Simulation summary

monoclinic Te₅Se (C2) / PET-OMat-S+D3(BJ) (machine-learned potential) / volume 31.1 Å³/atom
orthorhombic cesium peroxide (Immm) / r2SCAN / volume 26.3 Å³/atom [expt.: volume = 26.11 Å³/atom (diffraction)]
trigonal CdZn₂Se₃ (P3m1) / PET-OMAD-S (machine-learned potential) / volume 24.2 Å³/atom
rhombohedral ordered Sn₀.₂₅Ge₀.₇₅Te (R3m) / PET-OMAD-S (machine-learned potential) / volume 27.6 Å³/atom
cubic Ba₂TiSnO₆ (Fm3̄m) / CHGNet 0.3.0 (machine-learned potential) / volume 13.9 Å³/atom
rhombohedral In₂GaAlO₆ (R3) / PBEsol / volume 10.6 Å³/atom
monoclinic Al₂Ga₂NAs₃ (C2) / PBE / volume 19.7 Å³/atom
Li2TaNbO6 (R-3) / PBEsol / volume 10.6 Å³/atom
Cd4TeSe2S (P-42m) / PBEsol / volume 28.7 Å³/atom
orthorhombic TiTaSiGe (Pmn2₁) / PET-OMat-S (machine-learned potential) / volume 16.2 Å³/atom
tetragonal PtGe₄ (P4/nbm) / PET-MAD-S 1.6 (machine-learned potential) / volume 17.9 Å³/atom
rhombohedral MgCdZn₃Se₅ (R3m) / PBE+D3 / volume 25.0 Å³/atom
Cd5HgSTe5 (P1) / SevenNet-0 (machine-learned potential) / volume 34.7 Å³/atom
Al2PAs (R3m) / GFN1-xTB (tight binding) / volume 21.4 Å³/atom
CoNi2Sn2S2 (C2/m) / PET-OMat-S (machine-learned potential) / volume 16.3 Å³/atom
Sr2Pd3Pt (R-3m) / PET-OMat-S (machine-learned potential) / volume 20.7 Å³/atom
BaAlBTiO6 (R3) / MACE-MPA-0 (machine-learned potential) / volume 13.5 Å³/atom
cubic KAg₃ (Pm3̄m) / RPBE / volume 25.2 Å³/atom
hexagonal Sr₂AgAuBi₂ (P6̄m2) / PET-OMAD-S (machine-learned potential) / volume 29.0 Å³/atom
LiAgIn2S4 (C2) / PBEsol / volume 23.1 Å³/atom
BaSi2 (P4332) / r2SCAN+rVV10 / volume 25.2 Å³/atom [expt.: BaSi2 (P-3m1): volume = 25.20 Å³/atom (diffraction)]
2H beta-gallium selenide / PBE+D3(BJ) / volume 24.5 Å³/atom [expt.: volume = 24.24 Å³/atom (diffraction)]
chalcopyrite CdSnAs2 (I-42d) / SevenNet-l3i5 (machine-learned potential) / volume 29.5 Å³/atom
tetragonal Sr₂TiSnO₆ (I4/m) / rigid-ion Morse (force field) (remark: doubtful) / volume 12.7 Å³/atom
cubic lead nickel tungstate (Fm3̄m) / PBEsol / volume 12.3 Å³/atom
CSi3 (R3m) / MEAM (force field) / volume 15.3 Å³/atom
K2TaBiO6 (Fm-3m) / r2SCAN / volume 13.6 Å³/atom
rhombohedral scandium aluminate (R3c) / PBE / volume 10.1 Å³/atom [expt.: ScAlO3 (Pnma): volume = 9.30 Å³/atom (293 K, diffraction)]
orthorhombic Pt₂NiAgAl₄ (Amm2) / SevenNet-l3i5 (machine-learned potential) (remark: doubtful: it relaxed to a cell whose proportions differ from the given one's by over 8%) / volume 14.5 Å³/atom
orthorhombic ordered Hf₀.₅Ti₀.₅O₂ (P2₁2₁2) / MACE-MPA-0 (machine-learned potential) / volume 11.5 Å³/atom
trigonal TiMo₃Fe₈ (P3m1) / EAM (force field) / volume 13.2 Å³/atom
fluorite-type nickel disilicide / LDA / volume 12.7 Å³/atom [expt.: volume = 13.17 Å³/atom (diffraction)]